Simulation summary

| compound | space group | system | theory | remark | result | lab value |
|---|---|---|---|---|---|---|
| Ca2Al2Se5 | P-3m1 | - | HSE06+D3(BJ) | - | calculated widest gap near the Fermi level 1.729 eV; calculated gap between filled and empty levels 1.729 eV | - |
| Ga4Al2PAs5 | R3 | bismuth replacing arsenic (Bi_As) (site 2 of 3), 1 in 20 | GW (G0W0 from r²SCAN) | - | calculated widest gap near the Fermi level 1.614 eV; calculated gap between filled and empty levels 1.614 eV | - |
| HfS2 | - | nanosheet | HSE06 | - | calculated widest gap near the Fermi level 2.185 eV; calculated gap between filled and empty levels 2.185 eV | - |
| YTlSSe | P63mc | P substituting for Se, 1 in 8 | LDA | - | calculated widest gap near the Fermi level 1.077 eV; calculated gap between filled and empty levels 0.000 eV | - |
| Mg3V2O8 | Cmce | bismuth replacing magnesium (Bi_Mg) (site 2 of 2), 1 in 6 | EV93 | - | calculated widest gap near the Fermi level 2.132 eV; calculated gap between filled and empty levels 0.019 eV | undoped Mg3V2O8 (Cmce): optical gap 3.85 eV (fundamental absorption boundary, optical absorption) |
| Ba3ZnO4 | R-3c | neutral Ba-on-Zn antisite, 32-atom cell | HSE06 | - | calculated widest gap near the Fermi level 3.460 eV; calculated gap between filled and empty levels 3.460 eV | - |
| Tl2ZrBr6 | C2/m | cadmium replacing thallium (Cd_Tl), 1 in 8 | ωB97X | doubtful | calculated widest gap near the Fermi level 5.282 eV | - |
| TiGeN2O | Cc | aluminum replacing germanium (Al_Ge), 1 in 6 | DD-RSH-CAM | - | calculated widest gap near the Fermi level 3.220 eV; calculated gap between filled and empty levels 1.585 eV; net spin moment of the cell 1 μB; largest spin moment on one atom 0.627 μB | - |
| gillardite (H6Cu3NiO6Cl2) | - | - | r²SCAN50 | - | calculated widest gap near the Fermi level 9.011 eV; calculated gap between filled and empty levels 9.011 eV; largest spin moment on one atom 1.835 μB | - |
| BaZrO3 | I4/mcm | germanium replacing oxygen (Ge_O) (4-fold site), 1 in 24 | WC | - | calculated widest gap near the Fermi level 1.376 eV; calculated gap between filled and empty levels 0.383 eV | undoped BaZrO3 (cubic perovskite, Pm-3m): band gap 4.74 eV (UV-visible transmittance) |
| Mg3Cd3S2Te4 | P1 | - | SOGGA | - | calculated widest gap near the Fermi level 1.055 eV; calculated gap between filled and empty levels 1.055 eV | - |
| Na2MgAlF7 weberite | - | sulfur replacing fluorine (S_F) (next to 1 Al), 1 in 28 | r2SCAN | - | calculated widest gap near the Fermi level 3.881 eV; calculated gap between filled and empty levels 1.015 eV | - |
| LiF2H | R-3m | sulfur replacing fluorine (S_F), 1 in 16 | r2SCAN | - | calculated widest gap near the Fermi level 5.248 eV; calculated gap between filled and empty levels 0.000 eV | - |
| ilmenite-type ZnSnO3 | R-3 | gold replacing tin (Au_Sn), 1 in 8 | HSE06 | - | calculated widest gap near the Fermi level 2.021 eV; calculated gap between filled and empty levels 2.021 eV; net spin moment of the cell 1 μB; largest spin moment on one atom 0.364 μB | undoped ZnSnO3 (R-3): optical gap 3.7 eV (at an unstated temperature, by optical absorption) |
| rutile MgF2 | P42/mnm | O substituting for F, 12.5% O | LDA | doubtful | calculated widest gap near the Fermi level 4.701 eV | undoped MgF2 (P42/mnm): optical gap 11.8 eV (single crystal, approximate one-photon absorption edge) |
| GeBi2Te4 | R-3m | calcium replacing bismuth (Ca_Bi), 25% Ca | optB86b-vdW | - | calculated widest gap near the Fermi level 0.566 eV; calculated gap between filled and empty levels 0.000 eV | undoped GeBi2Te4 (R-3m): optical gap 0.23 eV (298 K) |
| ZrIBr2 | Amm2 | chlorine replacing iodine (Cl_I), 1 in 8 | HISS | doubtful | calculated widest gap near the Fermi level 1.279 eV | - |
| Zr2TiSn2Se10 | P3m1 | aluminum replacing tin (Al_Sn) (site 1 of 2), 1 in 6 | HSE06+D3(BJ) | - | calculated widest gap near the Fermi level 0.394 eV; calculated gap between filled and empty levels 0.000 eV | - |
| Li2Cu2TiS4 | I-42m | neutral copper vacancy (V_Cu), 36-atom cell | vdW-DF-C09 | - | calculated widest gap near the Fermi level 1.655 eV; calculated gap between filled and empty levels 0.000 eV | - |
| Al2B3N5 | Imm2 | - | HSE06 | - | calculated widest gap near the Fermi level 4.474 eV; calculated gap between filled and empty levels 4.474 eV | - |
| MnCrF5 | C2/c | cadmium replacing chromium (Cd_Cr), 16.7% Cd | LC-ωPBE | doubtful: the cell isn't fully relaxed | calculated widest gap near the Fermi level 3.696 eV; calculated gap between filled and empty levels 3.696 eV; net spin moment of the cell 44 μB; largest spin moment on one atom 4.422 μB | - |
| CdZn3Se2Te2 | R3m | neutral antisite tellurium on the cadmium sublattice (Te_Cd), 32-atom cell | PBEsol0 | - | calculated widest gap near the Fermi level 1.634 eV; calculated gap between filled and empty levels 1.634 eV | - |
| ordered ZnS0.5Te0.5 | R3m | neutral antisite sulfur on the tellurium sublattice (S_Te), 28-atom cell | r2SCAN | - | calculated widest gap near the Fermi level 1.004 eV; calculated gap between filled and empty levels 1.004 eV | undoped ZnS0.5Te0.5 (alloy): band gap 2.36 eV |
| CuBC4N4 | P-43m | - | HSE12 | - | calculated widest gap near the Fermi level 5.308 eV; calculated gap between filled and empty levels 5.308 eV | - |
| NbPO5 | P4/nmm | - | DSH | - | calculated widest gap near the Fermi level 6.208 eV; calculated gap between filled and empty levels 6.208 eV | - |
| Zr3GeO8 | I-42m | silver replacing germanium (Ag_Ge), 1 in 4 | PBEsol | - | calculated widest gap near the Fermi level 2.362 eV; calculated gap between filled and empty levels 0.566 eV | - |
| zircon-type YVO4 | - | iridium replacing yttrium (Ir_Y), 1 in 6 | HSE06 | - | calculated widest gap near the Fermi level 3.026 eV; calculated gap between filled and empty levels 3.026 eV | undoped YVO4 (I41/amd): band gap 3.8 eV |
| Sr2HfPtO6 | C2/m | neutral oxygen vacancy (V_O) (5-fold site), 30-atom cell | PBE0+SOC | - | calculated widest gap near the Fermi level 4.044 eV; calculated gap between filled and empty levels 4.044 eV | - |
| K4InBr5 | I4/m | - | r²SCAN+D4 | - | calculated widest gap near the Fermi level 3.294 eV; calculated gap between filled and empty levels 3.294 eV | - |
| Ba3SrNb2O9 | P-3m1 | - | PBE0 | - | calculated widest gap near the Fermi level 5.211 eV; calculated gap between filled and empty levels 5.211 eV | - |
| B3 BeS | - | bromine replacing sulfur (Br_S), 3.7% Br | HSE06 | - | calculated widest gap near the Fermi level 4.028 eV; calculated gap between filled and empty levels 0.000 eV | undoped BeS (F-43m): band gap 5.5 eV |
| Rb2NaAs | P63/mmc | tin replacing arsenic (Sn_As), 1 in 8 | mBEEF | - | calculated widest gap near the Fermi level 0.247 eV; calculated gap between filled and empty levels 0.247 eV | - |